First-principles data

Crystal; Space group; Case; experiment; Method; Volume [Å3/atom]
MgZn3Zr4Rh4; I4mm; -1.6% uniaxial strain along [001]; -; r2SCAN+rVV10; 16
Ca3MgO4; Pmmm; -; -; rigid-ion Morse (force field); 13
SrTe2; No. 140; -; -; PET-OMAD-S (machine-learned potential); 33
Nb2Ti2SeS; No. 74; -; -; HSE06+D3(BJ); 16
Cr3Si-type SnMo3; -; +0.8% biaxial strain parallel to (110); -; r2SCAN; 17
AlNiCoNb; No. 216; ε_[111] = +1%, uniaxial; -; SevenNet-l3i5 (machine-learned potential); 13
Cu4AgTi; No. 216; -; -; r2SCAN; 13
ZrSc2N2; No. 71; -; -; PET-OMat-S (machine-learned potential); 14
In2ScKBr6; No. 146; -; -; HSE06; 37
L10 IrNb; -; ε_[100] = -0.5%, uniaxial; unstrained IrNb (P4/mmm): volume 15.65 Å³/atom (diffraction); LDA; 15
HgLi2SiS2Se2; No. 5; -; -; rev-vdW-DF2; 22
RhAuO2; No. 194; -; -; PBEsol; 12